Simulation summary

Crystal, Symmetry, Case, Method, Computed band gap E_g [eV], observed
CdSbO2Cl, P21/m, "(010) slab, 10.0 Å thick film", HSE, 3.59, -
cotunnite PbCl2, -, "(100) slab, 7.7 Å thick film", TASK, 5.19, "PbCl2 (Pnma): band gap = 4.86 eV (probably a direct gap, at an unstated temperature, from optical spectra, on microcrystals embedded in NaCl)"